Computed values

Crystal  Symmetry  System  Method  Result  experimental value
KF  Fm-3m  at 6 GPa  PBEsol  unit-cell parameter a 5.077 angstrom; theoretical density 2.949 g/cm3; average distance from each atom to its closest neighbor 2.538 angstrom; min. F–1NN distance 2.538 angstrom; longest center-to-vertex distance in the F coordination polyhedron 2.538 angstrom; (V − V$_{0}$)/V$_{0}$ -12.10 %  KF (NaCl type, Fm-3m) at ambient pressure: density 2.48 g/cm³ (293 K); KF (rock salt, Fm-3m) at ambient pressure: a = 5.36 Å (X-ray diffraction)
hexagonal KZnSb  P6$_{3}$/mmc  -  PBEsol  unit-cell parameter a 4.500 angstrom; theoretical density 4.102 g/cm3; average distance from each atom to its closest neighbor 2.960 angstrom  a = 4.54, c = 10.5 Å
TiTaNbC3  I4mm  -  PBEsol  unit-cell parameter a 3.115 angstrom; c 13.19 angstrom; theoretical density 9.283 g/cm3; average distance from each atom to its closest neighbor 2.163 angstrom  -
rutile SnO$_{2}$  P4$_{2}$/mnm  pressure: 8 GPa  PBEsol  unit-cell parameter a 4.699 angstrom; c 3.199 angstrom; theoretical density 7.084 g/cm3; average distance from each atom to its closest neighbor 2.033 angstrom; min. O–1NN distance 2.033 angstrom; longest center-to-vertex distance in the O coordination polyhedron 2.055 angstrom  SnO2 (tetragonal, P42/mnm) at ambient pressure: a = 4.737, c = 3.186 Å, density 6950 kg/m³ (293 K)
ZrCu2In  Fm-3m  -  PBEsol  unit-cell parameter a 6.346 angstrom; theoretical density 8.658 g/cm3; average distance from each atom to its closest neighbor 2.748 angstrom  a = 6.338 Å
rhombohedral CaCN$_{2}$  R$\bar{3}$m  -  r2SCAN  unit-cell parameter a 3.689 angstrom; c 14.83 angstrom; theoretical density 2.284 g/cm3; average distance from each atom to its closest neighbor 1.539 angstrom; min. Ca–1NN distance 2.465 angstrom; longest center-to-vertex distance in the Ca coordination polyhedron 2.465 angstrom  a = 3.67, c = 14.85 Å (CsCl2I type), density 2.29 g/cm³ (given as specific gravity)
Ni2B  I4/mcm  -  PBEsol  unit-cell parameter a 4.920 angstrom; c 4.208 angstrom; theoretical density 8.358 g/cm3; average distance from each atom to its closest neighbor 2.108 angstrom  a = 4.99, c = 4.244 Å (CuAl2 type), density 8.03 g/cm³ (X-ray)
Ge2Si  I41/amd  -  PBEsol  unit-cell parameter a 3.962 angstrom; c 16.76 angstrom; theoretical density 4.376 g/cm3; average distance from each atom to its closest neighbor 2.410 angstrom; min. Ge–1NN distance 2.410 angstrom; longest center-to-vertex distance in the Ge coordination polyhedron 2.452 angstrom  -